DFT results

When orthorhombic ordered Nb0.5Ta0.5Si2 [F222] is calculated with PBE, the crystallographic density D_x is 7.224 g/cm3, the mean NN distance is 2.553 Å, the unit cell dimension a is 4.806 Å, the cell parameter along the b axis is 8.514 Å, the unit cell dimension c is 8.677 Å and the mean nearest-neighbour (NN) distance of niobium for a coordination number of 14 is 2.885 Å.
Measurements on HfTiO4 (Pbcn) find a density of 7.21 g/cm³. When HfTiO4 [I-4m2] (1 + 1 superlattice) is calculated with PBEsol, the crystallographic density D_x is 6.367 g/cm3, the mean NN distance is 1.977 Å, the unit cell dimension a is 3.880 Å, the unit cell dimension c is 10.06 Å, the mean nearest-neighbour (NN) distance of titanium for a coordination number of 6 is 1.972 Å and the mean nearest-neighbour (NN) distance of hafnium for a coordination number of 6 is 2.059 Å.
When tetragonal AgPb [P4/nmm] (periodic 2/2 multilayer) is calculated with PBEsol, the crystallographic density D_x is 11.28 g/cm3, the mean NN distance is 2.940 Å, the unit cell dimension a is 3.425 Å, the unit cell dimension c is 7.903 Å, the mean nearest-neighbour (NN) distance of lead for a coordination number of 12 is 3.350 Å and the mean nearest-neighbour (NN) distance of silver for a coordination number of 12 is 3.092 Å.
We ran PBEsol on ScAlB2N4 [P3m1] (2 + 2 superlattice) and found that its crystallographic density D_x is 3.454 g/cm3, its mean NN distance is 1.667 Å, its unit cell dimension a is 2.921 Å, its unit cell dimension c is 19.46 Å, its mean nearest-neighbour (NN) distance of aluminum for a coordination number of 4 is 1.838 Å and its mean nearest-neighbour (NN) distance of scandium for a coordination number of 4 is 1.998 Å.
We ran PBE+D3(BJ) on trigonal ordered Hf0.5Zr0.5S2 [P-3m1] (periodic 3/3 multilayer) and found that its crystallographic density D_x is 5.085 g/cm3, its mean NN distance is 2.546 Å, its unit cell dimension a is 3.617 Å, its unit cell dimension c is 34.40 Å, its mean nearest-neighbour (NN) distance of zirconium for a coordination number of 6 is 2.553 Å and its mean nearest-neighbour (NN) distance of hafnium for a coordination number of 6 is 2.540 Å.
When trigonal ordered Sn0.5Ge0.5SSe0.75Te0.25 [P3m1] (periodic 2/2 multilayer) is calculated with PBE+D3(BJ), the crystallographic density D_x is 5.347 g/cm3, the mean NN distance is 2.596 Å, the unit cell dimension a is 3.641 Å, the unit cell dimension c is 23.68 Å, the mean nearest-neighbour (NN) distance of tin for a coordination number of 6 is 2.691 Å and the mean nearest-neighbour (NN) distance of germanium for a coordination number of 6 is 2.538 Å.
When trigonal ordered Al0.5Ga0.5Sb [P3m1] (periodic 2/2 multilayer) is calculated with r²SCAN, the crystallographic density D_x is 4.837 g/cm3, the mean NN distance is 2.664 Å, the unit cell dimension a is 4.341 Å, the unit cell dimension c is 14.32 Å, the mean nearest-neighbour (NN) distance of gallium for a coordination number of 4 is 2.663 Å and the mean nearest-neighbour (NN) distance of aluminum for a coordination number of 4 is 2.671 Å.
When AgAu [P4/mmm] (3 + 3 superlattice) is calculated with PBEsol, the crystallographic density D_x is 15.09 g/cm3, the mean NN distance is 2.863 Å, the unit cell dimension a is 2.883 Å, the unit cell dimension c is 12.11 Å, the mean nearest-neighbour (NN) distance of gold for a coordination number of 12 is 2.881 Å and the mean nearest-neighbour (NN) distance of silver for a coordination number of 12 is 2.866 Å.
When trigonal CoPt2Cu3 [P3m1] is calculated with PBEsol, the crystallographic density D_x is 13.91 g/cm3, the mean NN distance is 2.534 Å, the unit cell dimension a is 2.651 Å, the unit cell dimension c is 12.55 Å and the mean nearest-neighbour (NN) distance of platinum for a coordination number of 12 is 2.647 Å.
When AlVS4 [P2/m] is calculated with PBE+D3(BJ), the crystallographic density D_x is 3.316 g/cm3, the mean NN distance is 2.342 Å, the unit cell dimension a is 5.436 Å, the cell parameter along the b axis is 3.242 Å, the unit cell dimension c is 5.859 Å and the ∠(a, c) of the conventional cell is 90.27 deg.
In the lab, Ca4As2O (I4/mmm) shows a = 4.537 Å. When anti-Ruddlesden–Popper Ca4As2O [I4/mmm] is calculated with r²SCAN, the crystallographic density D_x is 3.401 g/cm3, the mean NN distance is 2.572 Å, the unit cell dimension a is 4.547 Å, the unit cell dimension c is 15.40 Å and the mean nearest-neighbour (NN) distance of calcium for a coordination number of 2 is 2.535 Å.
When cubic SrCaScReO6 [F-43m] (periodic 1/1 multilayer) is calculated with PBEsol, the crystallographic density D_x is 6.059 g/cm3, the mean NN distance is 2.112 Å, the unit cell dimension a is 7.930 Å, the mean nearest-neighbour (NN) distance of strontium for a coordination number of 12 is 2.804 Å and the mean nearest-neighbour (NN) distance of calcium for a coordination number of 12 is 2.804 Å.